At the HSE06@PBE level, a sheet of Mo4Se5S3 (Cm) (1 layer) shows a theoretical bandgap of 1.99 eV.

At the HSE06+D3(BJ) level, a sheet of Bi$_{4}$InSbTe$_{9}$ (Cm) (2 layers) shows a theoretical bandgap of 0.63 eV.

In experiments on bulk LiGaS2 (orthorhombic Pna21), the band gap is 4.15 eV (single crystal, optical absorption). According to PBE0@PBE, the (100) orthorhombic lithium thiogallate surface (6.5 Å film) has a theoretical bandgap of 4.33 eV.

According to DFT (PBEsol), Fe2SbAsS2 (P-1) has a theoretical bandgap of 0.53 eV.

Experiment gives bulk GaN (zincblende, F-43m) a band gap of 3.3 eV (0 K). According to PBE0@PBE, the (110) zinc blende gallium nitride surface (11.3 Å film) has a theoretical bandgap of 3.26 eV.

At the DFT-LDA level, a (11-20) film of beryllium zirconium boride BeZrB (about 8 Å thick (on the ordered crystal's own axes), with Ga for the outermost Be) shows a theoretical bandgap of 0.00 eV.

According to PBE+D3, the (100) intermetallic AgCu$_{2}$AuSn$_{2}$ surface (I4mm) (6.3 Å film) has a theoretical bandgap of 0.00 eV.

At the DFT (PBEsol) level, the (11$\bar{2}$0) Ga$_{2}$AlAs$_{2}$Sb surface (P3m1) (6.3 Å film) shows a theoretical bandgap of 0.27 eV.

When Ga (Cmce) is measured, the band gap is 0 eV (a metal, no gap). At the revPBE level, fcc gallium shows a theoretical bandgap of 0.00 eV.

Experimentally, CsPbBr2Cl (alloy, Pnma) has a band gap of 2.59 eV. At the PBEsol+D3(BJ) level, CsPbBr2Cl (P4/mmm) shows a theoretical bandgap of 1.72 eV.

According to HSE06 hybrid DFT, GeSn$_{2}$N$_{4}$ (R3m) has a theoretical bandgap of 1.14 eV.

In experiments on bulk LaTe (NaCl type, Fm-3m), the band gap is 0 eV (a metal, no gap). According to RPBE, the (001) surface of rock-salt LaTe (Fm-3m) (13.0 Å film) has a theoretical bandgap of 0.00 eV.

According to revTPSS, wurtzite germanium carbide (P6$_{3}$mc) has a theoretical bandgap of 2.25 eV.

According to HSE06@PBE, the (010) surface of Cs2O6BrCl (Cm) (6.4 Å film) has a theoretical bandgap of 5.94 eV.

At the HSE06@PBE level, Mg$_{2}$SnSiN$_{4}$ (Pc) shows a theoretical bandgap of 3.59 eV.

At the HSE06@PBE level, Hg$_{2}$GeO$_{4}$ (Fddd) shows a theoretical bandgap of 1.95 eV.

According to r2SCAN meta-GGA, a (100) slab of scandium yttrium nitride Sc$_{4}$YN$_{5}$ (C2/m) (18.8 Å film) has a theoretical bandgap of 0.55 eV.

At the r2SCAN meta-GGA level, a sheet of Mo4S6TeSe shows a theoretical bandgap of 1.60 eV.

Measurements on bulk Sb2Te3 (R-3m) find a band gap of 0.3 eV (300 K). According to HSE06 hybrid DFT, a sheet of Sb2Te3 (R-3m) (2 layers) has a theoretical bandgap of 0.64 eV.

In experiments on MoO3 (Pnma), the band gap is 2.8 eV (powder, diffuse reflectance). According to PBE0@PBE, orthorhombic molybdenum(VI) oxide has a theoretical bandgap of 4.25 eV.

At the GLLB-SC level, phenacite-type germanium nitride shows a theoretical bandgap of 3.67 eV.

When GeS (Pnma) is measured, the band gap is 1.6 eV. According to PBE0@PBE, alpha-germanium monosulfide has a theoretical bandgap of 2.34 eV.

Experiment gives Bi2Se3 (tetradymite-type layered, R-3m) an optical gap of 0.58 eV (few layers, film, 4 layers, optical absorption). According to HSE06 hybrid DFT, a sheet of alpha-bismuth(III) selenide (3 layers) has a theoretical bandgap of 0.79 eV.

At the HSE06@PBE level, Ga$_{3}$AlAs$_{3}$Sb (Cm) shows a theoretical bandgap of 1.05 eV.